First-principles data

When tantalum disulphide (R-3m) is calculated with OFR2, the N(E) within ~0.4 eV of E_F is 0.474 states/eV per atom.
We ran DSH on Ag substituting for Al (site 2 of 2) in CaAl2O4 (P21/m) (1 in 8) (remark: doubtful) and found that its calculated largest gap near E_F is 4.380 eV.
We ran SG4 on a free-standing 2D crystal of Sb2STe2 (P2/m) (3-layer slab) and found that its calculated smallest direct gap is 0.231 eV.
Experimentally, CsAgSe4 (P212121) has a = 5.855, b = 9.09, c = 13.885 Å (diffraction, on the paper's own axes). We ran PBEsol on CsAgSe4 (P212121) and found that its lattice parameter a is 5.711 Å, its b is 8.910 Å, its cell length c is 13.90 Å, its density is 5.228 g/cm³, its ⟨d_NN⟩ is 2.618 Å and its shortest nearest-neighbor distance is 2.385 Å.